Computed values

Task: estimate the HSE06 hybrid DFT result for cubic pyrochlore Cd₂Nb₂O₇.
Answer: calculated smallest direct band-gap energy E_g,dir 4.01 eV

Task: estimate the r²SCAN+U result for orthorhombic K₂Mn(SO₄)F₃ (space group Pbcn, #60).
Answer: atomic volume 15.0 Å^3/atom
As measured, K2Mn(SO4)F3 (Pbcn) has a volume of 15.02 Å³/atom (diffraction).

Q: What does r2SCAN meta-GGA give for TaPd3 (space group Pmmn)?
A: The atomic volume is 15.2 Å^3/atom.
In experiments on TaPd3 (I4/mmm), the volume is 15.01 Å³/atom (diffraction).

Q: What does r2SCAN meta-GGA give for triclinic Na₃CuNb₄O₁₂(001) surface (space group P-1, #2) (on: cation)?
A: The adsorption energy E_ads of CO on a surface metal or metalloid cation is -1.19 eV, the adsorption energy E_ads of H₂O on a surface metal or metalloid cation is -0.50 eV and the cation-site adsorption energy of CO relative to that of H₂O is -0.68 eV.

Q: What does r²SCAN+U give for a neutral O vacancy in rhombohedral La₂FeAlO₆ (space group R-3, #148) (O-rich)?
A: The energy of formation is 5.09 eV.

Q: What does r2SCAN meta-GGA give for BaRhSb (space group P213)?
A: The atomic volume is 29.2 Å^3/atom.

Task: estimate the HSE06 hybrid DFT result for cubic Pb₄B₆O₁₃ (space group I-43m, #217).
Answer: ΔE_f -1.92 eV per atom

Q: What does r2SCAN meta-GGA give for cubic Sr₂Nb₂O₇ (space group Fd-3m, #227)?
A: The atomic volume is 13.7 Å^3/atom.
Experiment gives Sr2Nb2O7 (Cmc21) a volume of 13.58 Å³/atom (diffraction).

Q: What does r2SCAN meta-GGA give for hexagonal KCu₃Zr₂O₆(11-20) surface (space group P6₃/mcm, #193)?
A: The ionization energy is 4.63 eV.

Task: estimate the r2SCAN meta-GGA result for tetragonal YPt₅As (space group P4/mmm, #123).
Answer: shear modulus μ 57 GPa and Young's modulus of elasticity 157 GPa

Q: What does r2SCAN meta-GGA give for rhombohedral NaLiTlMgSbSe₄ (space group R3m, #160)?
A: The atomic volume is 25.5 Å^3/atom.

Q: What does HSE06 hybrid DFT give for triclinic K₁₅NaZn₈Ge₈O₃₁(O₂) (space group P1, #1)?
A: The calculated smallest direct band-gap energy E_g,dir is 4.60 eV.

Task: estimate the HSE06 hybrid DFT result for Ba2IrNbO6 (space group Fm-3m).
Answer: atomic volume 13.2 Å^3/atom

Task: estimate the HSE06 hybrid DFT result for orthorhombic GaGe₂P (space group Pmm2, #25).
Answer: crystal density 4.69 g/cm³

Task: estimate the r²SCAN+rVV10 result for chalcopyrite LiAlTe₂.
Answer: crystal density 4.05 g/cm³, formation energy with respect to competing phases -56 meV/atom and cohesive energy E_c 3.42 eV per atom

Task: estimate the G₀W₀@r²SCAN result for trigonal Si₄C₄F (space group P-3m1, #164).
Answer: calculated electronic energy gap E_g in the G0W0 approximation 2.23 eV

Task: estimate the HSE06 hybrid DFT result for tetragonal Cu₂CdO₄ (space group I4₁/a, #88).
Answer: calculated smallest direct band-gap energy E_g,dir 1.76 eV

Q: What does r²SCANh give for monoclinic Pb₈Ti₁₅MoO₄₀ (space group Cm, #8)?
A: The atomic volume is 13.6 Å^3/atom.

Q: What does r2SCAN meta-GGA give for hexagonal SrB₆C₁₅N₃ (space group P-6, #174)?
A: The magnetic moment is 0.00 Bohr magnetons per atom.

Q: What does r2SCAN meta-GGA give for triclinic Na₄Mg₃CdH₁₂ (space group P-1, #2)?
A: The hydrogenic donor ionization energy E_D is 38.77 meV, the effective donor Bohr radius a_D is 13.3 Å and the effective static dielectric constant seen by a point charge is 13.9.

Task: estimate the r²SCAN+rVV10 result for rhombohedral RbSn₁₂Te₁₂I (space group R-3, #148).
Answer: ΔE_f -0.34 eV per atom

Task: estimate the r2SCAN meta-GGA result for orthorhombic Sr₃Rh₈O₁₆ (space group Pmm2, #25) (remark: the magnetic order is undecided).
Answer: maximum magnetic moment on an individual atom 0.18 μB, μ_0M 0.00 T and E(lowest non-FM order) − E(FM) -1 meV per magnetic atom

Task: estimate the HSE06 hybrid DFT result for monoclinic Te₆S₃O₂₀ (space group Pm, #6).
Answer: calculated E_g 4.36 eV

Q: What does r2SCAN meta-GGA give for NaLiSr4Co16Al12Si4 (space group P4mm)?
A: The crystal density is 4.85 g/cm³, the formation energy with respect to competing phases is 17 meV/atom, the cohesive energy E_c is 4.33 eV per atom and the DOS(E_F) is 0.33 per eV per atom.

Q: What does r2SCAN meta-GGA give for a H interstitial in cubic Ni₃Ga₃Si₄ (space group Im-3m, #229)?
A: The total magnetic moment of the cell with one extra H atom relative to the pristine cell is 0.00 μB.

Q: What does HSE06 hybrid DFT give for CaSnF6 (space group P42/m)?
A: The calculated E_g is 7.22 eV.

Q: What does r2SCAN meta-GGA give for rhombohedral Zr₂FeAl₃ (space group R-3m, #166)?
A: The magnetic moment is 0.28 Bohr magnetons per atom.

Q: What does r2SCAN meta-GGA give for NaBa4Lu3H6O6 (space group Cmmm)?
A: The crystal density is 6.25 g/cm³ and the cohesive energy E_c is 4.78 eV per atom.

Q: What does r²SCAN+rVV10 give for tetragonal Li₂Al₂GeTe₆ (space group I-42d, #122)?
A: The shear modulus μ is 12 GPa and the Young's modulus of elasticity is 33 GPa.

Task: estimate the r²SCAN+rVV10 result for an Ag interstitial in tetragonal Zn₂SnSe₄ (space group I-4, #82) (remark: may include the filling of a band).
Answer: binding energy of a single interstitial Ag atom -1.00 eV

Task: estimate the r²SCAN+rVV10 result for rhombohedral LiScTe₂ (space group R-3m, #166).
Answer: crystal density 4.95 g/cm³, formation energy with respect to competing phases 16 meV/atom and cohesive energy E_c 4.09 eV per atom

Q: What does r2SCAN meta-GGA give for Ti3SnC (space group Cmcm)?
A: The crystal density is 5.91 g/cm³, the formation energy with respect to competing phases is -28 meV/atom, the cohesive energy E_c is 5.69 eV per atom and the DOS(E_F) is 0.54 per eV per atom.